DFT results

## C2H6N10O2 [P-1], -1% biaxial strain in the (001) plane
HSE06+D3 results
computed band gap: 4.7 eV

## Ba2ZnGa [Imm2]
r²SCAN results
remark: doubtful: the k-mesh, or the interpolation on it, may be too coarse
lattice constant a: 4.018 Å
lattice constant b: 5.692 Å
lattice constant c: 11.05 Å

## Cd4SSeTe2 [I-42m]
Stillinger-Weber (force field) results
lowest optical phonon at the zone centre (negative if imaginary): 90.30 cm⁻¹

## MnPt2Co3 [C2/m]
HSE06 results
remark: doubtful: the cell isn't fully relaxed
magnetic moment: 1.9 μB per atom

## Ca5Au4Ga [P4/mmm]
SevenNet-0 (machine-learned potential) results
remark: without LO-TO splitting
highest zone-center phonon: 166 cm⁻¹

## BTe [Fmm2]
HSE06 results
remark: doubtful
electron effective mass: 0.36 electron masses

## Mn4Co3Ni [P4/mmm]
LDA results
magnetic moment: 2.0 μB per atom

## Mg2Cu [Fm-3m], on the lattice of Mg2Ni
LDA results
elastic constant C44: 4.54 GPa
Poisson's ratio (Hill average): 0.424
longitudinal speed of sound in a polycrystal: 4.939 km/s
transverse speed of sound in a polycrystal: 1.797 km/s
elastic Debye temperature: 232.4 K

## TaNi7 [Fm-3m]
SevenNet-0 (machine-learned potential) results
volume: 12 Å³ per atom

## B8AsP3Sb4 [C2]
PET-OMAD-S (machine-learned potential) results
formation energy: 0.1 eV per atom

## Rb3CrH6 [Fm-3m]
HSE06 results
formation energy: -0.2 eV per atom

## FeCoAl [I4mm]
PBEsol results
bulk modulus: 166 GPa

## Rb2K2ZnP2 [R-3m], +3.6% uniaxial strain along [1-100]
r²SCAN results
computed smallest direct gap: 1.292 eV

## Al2In6P2Sb5As [Cm]
HSE06 results
computed smallest direct gap: 0.649 eV

## ZrCdMg2 [P4/mmm]
LDA results
density of states within about 0.2 eV of the Fermi level: 0.786 states/eV per atom
mean Fermi velocity: 3.711 10⁵ m/s

## Ir2RhS8 [P-1]
rMS-RPBEl results
density of states within about 0.4 eV of the Fermi level: 0.312 states/eV per atom

## V2MoSe2Te4 [P3m1], on the lattice of Nb2MoSe2Te4
rev-vdW-DF2 results
magnetic moment: 0.2 μB per atom

## TaPd6Bi [P4/mmm]
rMS-RPBEl results
density of states within about 0.2 eV of the Fermi level: 0.633 states/eV per atom

## NbNi [Pmma], +2.4% uniaxial strain along [001]
vdW-DF-C09 results
density of states within about 0.2 eV of the Fermi level: 1.057 states/eV per atom
mean Fermi velocity: 3.021 10⁵ m/s

## Cr4Mn2CAs [P-3m1]
PET-OMat-S (machine-learned potential) results
lowest optical phonon at the zone centre (negative if imaginary): 27.30 cm⁻¹

## Ti7GaN2 [Fm-3m]
MACE-MPA-0 (machine-learned potential) results
remark: without LO-TO splitting
highest zone-center phonon: 527 cm⁻¹

## MnZn [P4/mmm]
SevenNet-l3i5 (machine-learned potential) results
volume: 14 Å³ per atom
experiment: MnZn (Pm-3m): volume = 14.47 Å³/atom (diffraction)

## Ag2GeS3 [Cc]
r²SCAN results
electron effective mass: 0.14 electron masses

## ZnSeO4 [I4_1/a]
PBEsol results
remark: doubtful: it relaxed to a cell whose proportions differ from the given one's by over 8%
computed smallest direct gap: 2.896 eV